Simulation summary

SOGGA run on Ba3Ga4Si2 (C2/m, #12), Al substituting for Si, 1/6 substitution finished: density of states N(E) averaged over approximately E_F ± 0.4 eV = 0.528 states/eV per atom
DFT (r2SCAN) run on NbRhCoGa(110) surface (F-43m, #216), 6.4 Å thick (remark: doubtful) finished: E_vac − E_F = 4.41 eV
DFT (r2SCAN) run on half-Heusler ScNiBi, Sb substituting for Bi, 1/8 substitution finished: calculated largest spacing between adjacent energy levels near the Fermi level = 0.272 eV, calculated E_LUMO − E_HOMO = 0.272 eV
PET-OMat-S+D3(BJ) (machine-learned potential) run on GaSF (Pnnm) finished: average volume per atom = 17.7 Å3/atom
DFT (r2SCAN) run on sphalerite-type CdSe finished: average electron effective mass = 0.09 m_0; vs expt.: CdSe (F-43m): electron mass = 0.119 m_e (film, doped, 10.5 nm, 4.2 K, cyclotron resonance)
rVV10 run on 1T-NbSe2, Y substituting for Nb, 1/9 substitution finished: density of states N(E) averaged over approximately E_F ± 0.4 eV = 0.573 states/eV per atom
B1WC run on Be2SiGePSbAs2 (P1, #1) (remark: doubtful: it includes the strain energy of another functional's geometry) finished: alloy formation enthalpy from the P1 parent compounds Be2Ge2PSbAs2 and Be2Si2PSbAs2 = -1.605 meV per atom
hybrid DFT (HSE06) run on Cu2HgSiSe4 (Pmn21) finished: calculated largest spacing between adjacent energy levels near the Fermi level = 1.063 eV, calculated E_LUMO − E_HOMO = 1.063 eV
MACE-MPA-0 (machine-learned potential) run on Ba4Cu8Te5Se3 (Pm, #6) finished: K_0 = 49 GPa
vdW-DF-cx run on Bi3SbTe2(010) surface (C2/c, #15), 20.9 Å thick finished: E_vac − E_F = 3.89 eV
BEEF-vdW run on Hg2Zn3S5 (Imm2), (100) surface, 7.8 Å film (remark: doubtful: it includes the strain energy of another functional's geometry) finished: surface formation energy = 0.32 J/m2
DFT-LDA run on SrCaCuSb (I-4m2, #119) finished: alloy formation enthalpy from the Fm-3m parent compounds Sr2CuSb and Ca2CuSb = 15.12 meV per atom